Calculated properties

When Li4In intermetallic (R-3m, no. 166) (compare: mixture) is calculated with PBEsol, the V_PBEsol is 17.91 Å^3/atom and the E_f (PBEsol) is -0.225 eV atom⁻¹.
We ran r2SCAN on Fe6Ni2C (iron nickel carbide) (Fm-3m, no. 225) and found that its density is 7.84 g cm⁻³, its energy relative to competing phases is 178 meV per atom, its cohesion energy is 4.87 eV atom⁻¹ and its total DOS at the Fermi energy is 0.71 per eV per atom.
When ScTiNi2Sn intermetallic (P4/mbm, no. 127) is calculated with r2SCAN, the incompressibility is 127 GPa.
When LiClO4 (lithium perchlorate) (P2_1/m, no. 11) is calculated with r2SCAN+rVV10, the calculated ΔE (lowest direct gap − fundamental gap, free-standing 1L) is 0.00 eV, the ionisation energy of a free-standing layer is 8.41 eV, the vacuum level difference across the freestanding monolayer is 0.00 eV, the calculated band gap shift of the free-standing single layer relative to the bulk is 0.28 eV and the net magnetic moment per unit area of a freestanding monolayer is 0 μB per nm².
We ran r2SCAN+rVV10 on GdSF (P4/nmm) and found that its volume is 17 Å^3/atom. Experimentally, it has a volume of 16.75 Å³/atom (diffraction).
We ran r2SCAN on Ca2Lu2O5 (calcium lutetium oxide) (C2/m, no. 12) and found that its formation energy is -3.5 eV atom⁻¹.
When spinel Mn2FeO4 (I4_1/amd, no. 141) is calculated with r2SCAN, the maximum atomic magnetic moment μ_max is 3.57 Bohr magnetons, the net magnetization is 0.62 T, the abs((N_↑ − N_↓)/(N_↑ + N_↓)) at EF is 100 % and the E(lowest non-FM order) − E(FM) is -246 meV per magnetic atom. Measurements on Mn2FeO4 (spinel) find a saturation moment per atom of 0.221 μB.
We ran r2SCAN+rVV10 on Rb2NaAgSe2 (P-6m2) and found that its formation energy is -1.0 eV atom⁻¹.